DFT results

Li3MnO4 (space group Pmn21), F-on-O substitution (site 1 of 3), 12.5% F substitution by DFT-PBEsol => M_tot per cell 5 Bohr magnetons, largest local spin magnetic moment μ_spin 2.240 Bohr magnetons
La2ScPt4Al3 (space group P-4m2), neutral Sc antisite on the Pt site (site 1 of 3), 30-atom simulation cell by HSEsol => electronic density of states near the Fermi level (within about 0.4 eV) 0.564 states/eV per atom
tetragonal CeC2(110) surface (space group I4/mmm), 10.5 Å thick layer by r2SCAN+D4 => surface energy per unit area 0.93 J m⁻²
WRh3(111) surface (space group Pm-3m), 11.0 Å thick layer by DFT-PBEsol => E_vac − EF 5.28 eV
chalcopyrite AgAlSe2 (space group I-42d) by DFT (r2SCAN) => volume 24.7 A^3/atom; vs measured: volume = 23.83 Å³/atom (diffraction)
Nb2W2S5Se3 (space group Pm) by GFN1-xTB (tight binding) => electronic density of states near the Fermi level (within about 0.4 eV) 0.759 states/eV per atom
Si3CGe2 (space group P3m1), (11-20) surface, 3.6 Å film by DFT (r2SCAN) => surface energy per unit area 0.59 J m⁻²
orthorhombic LaGaO3 (space group Pnma), Co-on-Ga substitution, site fraction 1/8 by r2SCAN+rVV10 (remark: doubtful: the run may have ended in a false, metastable or unconverged electronic or spin state) => M_tot per cell 4 Bohr magnetons, largest local spin magnetic moment μ_spin 3.025 Bohr magnetons
TaSn2 (space group I4/mcm), neutral Sn antisite on the Ta site, Sn-rich environment, 24 atoms per supercell by DFT-PBEsol => E_form 0.38 eV
KNaZnO2 (space group C2/c), (001) surface, 8.9 Å film by TASK => valence band maximum below the vacuum level 3.31 eV
ZnV2O6 (space group Amm2), neutral O vacancy (2-fold site), 36-atom simulation cell by DFT (r2SCAN) (remark: doubtful: the result may have an error that comes from the set-up or the analysis) => mean radial shift ⟨Δr⟩ of the defect's first neighbours (negative if inward) 0.166 Å
Cu3AsSe4(010) surface (space group Pmn21), 13.4 Å thick layer by DFT (LDA) => E_vac − EF 5.43 eV